DFT results

Within HSE06+D3, La2Te2S (space group R-3m) (+1.5% biaxial strain in the (0001) plane) is found to have a calculated minimum vertical band gap of 1.989 eV, a hole effective mass mh* harmonically averaged over directions of 1.217 mₑ, an E(ε) − E(0) of 2.890 meV per atom and a direction-averaged in-plane stress σip (positive for tension) of 0.842 GPa. HfScAl (space group P63/mmc) was studied in DFT-HSE06 (remark: without LO-TO splitting), where its ω_max(Γ) equals 287 cm^-1. Within LMBJ, CaZnCdSO6 (space group R3) (remark: doubtful) is found to have a hole effective mass mh* harmonically averaged over directions of 6.438 mₑ. Fe2Pd7 (space group P-31m) was studied in DFT-PBEsol, where its mass per unit volume equals 11.25 g/cm³, its average nearest-neighbor distance equals 2.641 Å, its unit-cell edge length a equals 4.716 Å, its unit cell dimension c equals 6.563 Å and its mean Pd-site bond distance (CN = 12) equals 2.717 Å. InAl2Sb3 (space group Imm2) was studied in DFT-r2SCAN, where its transverse sound velocity vt of the polycrystalline aggregate equals 2.471 km s⁻¹ and its Debye temperature from elastic wave velocities equals 259.7 K. C7H8N4Te (space group P21) was studied in MACE-MPA-0+D3(BJ) (machine-learned potential), where its V/N equals 11.4 Å^3/atom. Within DFT-r2SCAN, RbLiWO4 (space group P31c) (remark: doubtful) is found to have a hole effective mass mh* harmonically averaged over directions of 3.545 mₑ. Within MS-PBEl, W2CoNiSi2 (space group R-3m) is found to have an average DOS within approximately ±0.2 eV of the Fermi level of 0.723 states/eV per atom. Within HISS, Ti4CuNi (space group P4/mmm) (at 8 GPa) is found to have a calculated bandgap of 0.00 eV. Within DFT-HSE06, BeZn2SeTe2 (space group P3m1) is found to have an electron effective mass m* of 0.16 mₑ. HfZrAg (space group I4mm) was studied in DFT-r2SCAN, where its average DOS within approximately ±0.4 eV of the Fermi level equals 0.536 states/eV per atom and its relative energy vs. P4/mmm ordering equals -1.930 meV per atom. Within PET-OMat-S (machine-learned potential), Re3Cr2 (space group P4/mmm) is found to have a lowest zone-centre optic mode frequency (negative when imaginary) of -106.4 cm^-1. SrBiO3 (space group P21/c) (+1.5% biaxial strain in the (010) plane) was studied in DFT-r2SCAN, where its median energy of optical transitions equals 4.015 eV, its E(ε) − E(0) equals 3.803 meV per atom and its direction-averaged in-plane stress σip (positive for tension) equals 2.771 GPa. Within PBEsol+DMFT, Nb3ZnIn2 (space group P4/mmm) (at 9 GPa) is found to have a largest paramagnetic-state d-shell local moment at long times of 0.082 μ_B, a largest instantaneous d-shell magnetic moment of 1.731 μ_B and a quasiparticle mass enhancement 1/Z of 1.115. WRh3 (space group P63/mmc) was studied in DFT-HSE06 (remark: doubtful: it includes the strain energy of another functional's geometry), where its E_form equals -0.35 eV/atom. Within PET-OMat-S (machine-learned potential), Ge2Bi2Te5 (space group P1) (P1 order with 61% unlike pairs) is found to have a B0 of 20 GPa. Within DFT-PBEsol, ZrTa3Pt2Ge4 (space group P1) is found to have a calculated bandgap of 0.00 eV. WRuCo4 (space group F-43m) was studied in DFT-PBEsol, where its mass per unit volume equals 12.59 g/cm³, its average nearest-neighbor distance equals 2.426 Å, its unit-cell edge length a equals 6.501 Å and its mean W-site bond distance (CN = 16) equals 2.726 Å. C6H16ClIN2Zn (space group C2/c) was studied in HSE06+D3(BJ), where its calculated bandgap equals 5.93 eV. Within r2SCAN+D3(BJ), LuCuZnAs2 (space group P3m1) is found to have a calculated bandgap of 0.26 eV. Within DFT-r2SCAN, CsGeTaS5 (space group P-1) (+3.6% biaxial strain in the (001) plane, other dimensions held) is found to have an E(ε) − E(0) of 9.757 meV per atom and a direction-averaged in-plane stress σip (positive for tension) of 1.537 GPa. coesite (SiO2) (space group C2/c) (-1% biaxial strain in the (100) plane) was studied in Vashishta (force field), where its V/N equals 11.6 Å^3/atom. When unstrained SiO2 (C2/c) is measured, the volume is 11.39 Å³/atom (diffraction). TaIr2 (space group Cmmm) (-4.5% uniaxial strain along [100]) was studied in vdW-DF2, where its average DOS within approximately ±0.2 eV of the Fermi level equals 0.512 states/eV per atom. Within DFT-HSE06, In2Ga3Sb5 (space group Cm) is found to have a calculated bandgap of 0.47 eV. Experiment gives Ga0.6In0.4Sb (alloy, F-43m) a band gap of 0.4 eV (polycrystal, 300 K, electrical and optical).